GaBr3 (P21/c): calculated and measured properties

### Volume
| source | value | notes |
|---|---|---|
| PET-OMATPES (a learned potential that was trained on r2SCAN), at its own relaxed structure and not DFT's | 34.89 Å³/atom | calculated |
| PBE | 44.13 Å³/atom | calculated |
| OFR2 | 31.99 Å³/atom | calculated |
| r2SCANh | 34.92 Å³/atom | calculated |
| MACE-MPA-0 (a learned potential that was trained on PBE), at its own relaxed structure and not DFT's | 40.05 Å³/atom | calculated |
| PBEsol | 34.18 Å³/atom | calculated |
| vdW-DF3-opt2 | 31.28 Å³/atom | calculated |
| PBE0 | 42.74 Å³/atom | calculated |
| HSEsol | 34.89 Å³/atom | calculated |
| HSE06 | 42.52 Å³/atom | calculated |
| PBE+D3 | 32.59 Å³/atom | calculated |
| r²SCAN | 34.89 Å³/atom | calculated |
| PET-OMat (a learned potential that was trained on PBE), at its own relaxed structure and not DFT's | 43.15 Å³/atom | calculated |
| LDA | 28.9 Å³/atom | calculated |
| experiment | 32.76 Å³/atom | diffraction |